Calculated properties

vdW-DF-cx gives HfZrTiSe6 (P312) (at 1.5 GPa) an electronic DOS in a window of about ±0.2 eV centered on the Fermi energy of 0.211 states/eV per atom.
r²SCAN gives ScAgTe2 (P3m1) a heat of formation of -0.91 eV atom⁻¹.
LDA predicts that ordered InSe₀.₇₅S₀.₂₅ (Cm) has a conduction-band effective mass of 0.07 m0.
MN12-SX gives tungstenite (tungsten disulphide) (P6₃/mmc) (+6.75% shear, axes [0001] and [1-100]) a theoretical band gap Eg of 1.60 eV. In the lab, unstrained WS2 (2H, P63/mmc) shows a band gap of 1.35 eV (bulk).
r²SCAN gives chalcopyrite AgGaS2 (I-42d) a min. optical phonon freq. at Γ (imag. as negative) of 34.53 1/cm.
HSE06 gives Ni2AuCu (P4/mmm) (remark: doubtful) a min. optical phonon freq. at Γ (imag. as negative) of 119.0 1/cm.
PET-OMAD-S (machine-learned potential) gives Au4In7Sn (P-43m) a heat of formation of -0.23 eV atom⁻¹.
HISS+SOC predicts that ordered PtSi₀.₇₅Ge₀.₂₅ (Pm) (under uniaxial strain of -3% in the [001] direction) has an electronic DOS in a window of about ±0.2 eV centered on the Fermi energy of 0.180 states/eV per atom, a strain energy Es of 8.828 meV per atom and a uniaxial stress (tension positive) of -6.334 GPa.
PBEsol predicts that strontium pyroniobate (Cmc2₁) has an average volume per atom of 13.7 Å³ per atom. In the lab, Sr2Nb2O7 (Cmc21) shows a volume of 13.58 Å³/atom (diffraction).
r²SCAN predicts that InLiP (P-3m1) has a conduction-band effective mass of 0.35 m0.
LDA gives gamma-InSe (R3m) (-2.4% uniaxial strain along [11-20], other dimensions held) a theoretical band gap Eg of 0.32 eV. Measurements on unstrained InSe (rhombohedral, R3m) find a band gap of 1.32 eV (indirect).
MACE-MPA-0 (machine-learned potential) predicts that NiAs-type TiAs (P63/mmc) (+1.5% shear strain between [11-20] and [1-100]) has a strain energy Es of 0.933 meV per atom and a stress in shear of 1.094 GPa.
HSE06 predicts that tetragonal molybdenum digermanide (under uniaxial strain of -1.6% in the [001] direction) has a min. optical phonon freq. at Γ (imag. as negative) of 189.1 1/cm.
r2SCAN+rVV10 predicts that MoZrSeTe₃ (P3m1) has a min. optical phonon freq. at Γ (imag. as negative) of 20.04 1/cm.
r2SCAN+D3(BJ) gives Bi₂Se₂IBr (Pm) (under uniaxial strain of +0.8% in the [001] direction) a min. optical phonon freq. at Γ (imag. as negative) of 38.36 1/cm.
r²SCAN predicts that InAgPdBa (R3m) has an electronic DOS in a window of about ±0.2 eV centered on the Fermi energy of 0.555 states/eV per atom, an average Fermi velocity of 5.790 10⁵ m/s, a Drude ħω_p (rms average over x, y and z) of 4.900 eV, a ħω_p,ab of 5.773 eV, a bare c-axis plasma frequency ωp,c of 2.320 eV and a product of resistivity and electron mean free path, averaged over directions of 16.13 10⁻¹⁶ Ω m².
HSE06 predicts that CsAuSe2O8 (P-1) has a theoretical lowest direct bandgap of 3.787 eV.
PBEsol gives NiIrSi₂ (Pmc2₁) an electronic DOS in a window of about ±0.2 eV centered on the Fermi energy of 0.340 states/eV per atom, a Hill shear modulus of 78.51 GPa, a Hill-averaged Young's modulus of 208.8 GPa, a Poisson's ratio (Voigt–Reuss–Hill average) of 0.330, a longitudinal wave speed cL in a polycrystal of 5.611 km s⁻¹ and a S-wave velocity of the polycrystalline material of 2.828 km s⁻¹.
r²SCAN gives potassium hexachlorotitanate(IV) (P-3m1) (remark: without LO-TO splitting) a maximum zone-center phonon frequency (no LO-TO splitting) of 329 1/cm.
PBEsol gives Ru₂Ti₂CN (Imm2) a min. optical phonon freq. at Γ (imag. as negative) of 72.06 1/cm, an electron-phonon coupling constant λ of 0.986 and a conduction-electron mean free path at 300 K of 1.765 nm.
PBEsol gives Na2In2Se3Te (C2) an average volume per atom of 31.6 Å³ per atom.
SCAN predicts that AlIrHfMg (F-43m) has a hole effective mass (harmonic mean over directions) of 0.589 m0 and a median ħω of optical transitions of 3.547 eV.
rVV10 gives 1T-niobium(IV) telluride (under uniaxial strain of -1% in the [1-100] direction) a min. optical phonon freq. at Γ (imag. as negative) of 103.4 1/cm.
PBEsol gives BiIn₂Se (R-3m) an electronic DOS in a window of about ±0.2 eV centered on the Fermi energy of 0.419 states/eV per atom and an average Fermi velocity of 8.704 10⁵ m/s.
HSE06 predicts that Cu₆Ag₂PtIr (Pm) has a theoretical band gap Eg of 0.00 eV.
optB86b-vdW gives Hg2Mg4SeTe5 (P3m1) (-0.8% uniaxial strain along [11-20]) a theoretical band gap Eg of 0.00 eV.
vdW-DF predicts that Zn₄FeMn (P4/mmm) (under uniaxial strain of +1.6% in the [100] direction) has an electronic DOS in a window of about ±0.2 eV centered on the Fermi energy of 0.545 states/eV per atom, a spin polarisation of the electronic states near the Fermi level of -28.67 % and a maximum local spin moment of 3.083 μ_B.
r²SCAN gives Cd₃ZnSb₄P₄ (P1) a heat of formation of -0.06 eV atom⁻¹.
HSE06+D3 gives Te₂AsPCl₂ (Pm) an ω_max(Γ) of the simulation cell of 350.2 1/cm and a formation energy referenced to the P3m1 phases of TeAsCl and TePCl of -19.61 meV per atom.
HSE06 gives AuCa₂ (I4/mmm) (remark: doubtful: it includes the strain energy of another functional's geometry) a heat of formation of -0.50 eV atom⁻¹.
TM gives MoV₄ (R-3m) an electronic DOS in a window of about ±0.2 eV centered on the Fermi energy of 1.442 states/eV per atom.
HSE06 predicts that WRu2Ga (P4/mmm) has an electronic DOS in a window of about ±0.2 eV centered on the Fermi energy of 0.444 states/eV per atom, an average Fermi velocity of 6.229 10⁵ m/s, a Hill shear modulus of 121.8 GPa, a Hill-averaged Young's modulus of 319.7 GPa, a c11 of 397.6 GPa and a c12 of 215.0 GPa.